InBN2 [P-4m2, no. 115] ((001) plane strained biaxially by -3%) was studied in GW (G0W0@PBE), where its calculated VBM–CBM gap equals 1.37 eV. In experiments on Y (P63/mmc), the resistivity is 72 μΩ cm (hexagonal, in the basal plane). Within PBEsol, hcp Y [P6_3/mmc, no. 194] (remark: doubtful) is found to have a basal-plane ρ_e-ph at 300 K of 71.15 uOhm cm. Within PBEsol, ScInN2 [P3m1] (-2% biaxial strain in the (0001) plane) is found to have an arithmetic mean of the Voigt and Reuss shear moduli of 46.47 GPa, an E_VRH of 126.7 GPa, an elastic constant C11 of 236.2 GPa, an elastic constant C12 of 134.8 GPa and an elastic constant C13 of 112.9 GPa. Experimentally, YAuGe (P63mc) has a volume of 20.52 Å³/atom (diffraction). YAuGe [P6_3mc, no. 186] was studied in r²SCAN, where its volume per atom equals 20.9 Å3/atom. Ag2AuGe [F-43m, no. 216] was studied in PET-OMat-S (machine-learned potential), where its volume per atom equals 18.2 Å3/atom. B2 MgAg was studied in PBE, where its density of states N(E) averaged over approximately E_F ± 0.4 eV equals 0.293 states/eV per atom. bct Sn [I4/mmm] was studied in WC, where its ρ_0λ within the basal plane equals 5.707 10⁻¹⁶ Ω m² and its product of resistivity and electron mean free path along the c direction equals 6.592 10⁻¹⁶ Ω m². Experiment gives ZnTe (cubic (Td), F-43m) at ambient pressure an electron mass of 0.12 m_e (single crystal). Within GLLB-SC, ZnTe [F-43m, no. 216] (at 1.5 GPa) is found to have an electron band mass of 0.11 m₀.